trigonal TlCdRhF6 (P312) / r²SCANh / computed smallest direct gap 3.714 eV
trigonal ordered In0.5Al0.5Sb (P3m1), biaxially strained by +4.5% in the (11-20) plane, cell otherwise fixed / HSE12s / computed smallest direct gap 0.231 eV
h-boron nitride / HSE / computed smallest direct gap 5.981 eV; vs experimental value: BN (hexagonal layered, P63/mmc): smallest direct gap 6.36 eV (film, 300 K, photocurrent excitation spectroscopy)
orthorhombic Rb2K3LiO2Te (Pmm2) / HSE / computed smallest direct gap 2.087 eV
tetragonal ordered BaSe0.75Te0.25 (I4/mmm) / ωB97X / computed smallest direct gap 6.874 eV
Sn2GeSi (P-4m2), at 8 GPa / TASK / computed smallest direct gap 1.042 eV
LiBiS2 (R-3m), +0.75% biaxial strain in the (0001) plane / DD-r²SCANH / computed smallest direct gap 2.162 eV
orthorhombic CdSiPBi (I2_12_12_1), uniaxially strained by -1.2% along [010] / CAM-B3LYP / computed smallest direct gap 2.701 eV / energy relative to the unstrained cell 0.806 meV/atom / uniaxial stress, positive in tension -0.782 GPa